Calculated properties

Crystal; Space group; System; Functional; Remark; Result; measured
Sn2SSe; Amm2; -; rev-vdW-DF2; -; V/N 25.5 Å3/atom; -
orthorhombic SnTi3; -; (001) face, 9.4-Å-thick slab; GGA-PBEsol; -; density of electronic states g(E) within roughly 0.2 eV on either side of the Fermi level 1.375 states/eV per atom; -
AlN2Sc; R-3m; -; GGA-PBE; -; mean electronic dielectric constant ε∞ 7.983; -
AlBa2O6Ta; Fm-3m; neutral V_Ba, cell size N_atoms = 40; GGA-PBEsol; doubtful: the moment doesn't fit the electron count, so bands are partly filled on this k-mesh; "total magnetic moment per cell 0.667 Bohr magnetons; largest local magnetic moment (spin contribution) 0.028 Bohr magnetons"; -
CdHgSe3Zn; P3m1; (11-20) face, 8.4-Å-thick slab; PW91; -; calculated Eg (direct) 1.191 eV; -
Ir3Ni; Pm-3m; -; SevenNet-l3i5 (machine-learned potential); -; B0 323 GPa; -
CrN; P-6m2; (11-20) face, 9.4-Å-thick slab; GGA-PBE; -; work function φ 4.55 eV; -
AlNaSi; P4/nmm; (100) face, 10.2-Å-thick slab; LDA; -; calculated bandgap 0.00 eV; bulk AlNaSi (P4/nmm): band gap 0 eV (a metal, no gap)
Ru2PtAg; P3m1; -; GGA-PBE; -; density of electronic states g(E) within roughly 0.4 eV on either side of the Fermi level 0.708 states/eV per atom; -
Ge6STe5; P1; Cu_Ge (site 4 of 6), site fraction 1/12; GGA-PBEsol; -; "lattice constant a 4.181 Å; b-axis lattice constant 7.058 Å; c lattice constant 10.66 Å; average of the 6 shortest interatomic distances from the doping site 2.860 Å; atomic volume change ΔΩ/Ω0 -3.193 %"; -
GeSSnTe; R3m; (11-20) face, 4.2-Å-thick slab; HSE06@PBE; -; electron affinity 3.61 eV; -
MgO3Pb; R3c; (11-20) face, 8.1-Å-thick slab; HSE; -; electron affinity 5.82 eV; -
Ca2F6Sr; I4/mmm; neutral V_F (10-fold site), relative to the pure elements, supercell of 36 atoms; SevenNet-0 (machine-learned potential); -; defect formation energy 6.07 eV; -
As3Ga4P; P-43m; -; GGA-PBEsol; -; lattice constant a 5.603 Å; -
KS2Sb; C2/c; -; r²SCAN; -; shortest nearest-neighbor distance 2.441 Å; -
AlNb6Sn; Pm-3; -; WC; -; density of electronic states g(E) within roughly 0.4 eV on either side of the Fermi level 1.198 states/eV per atom; -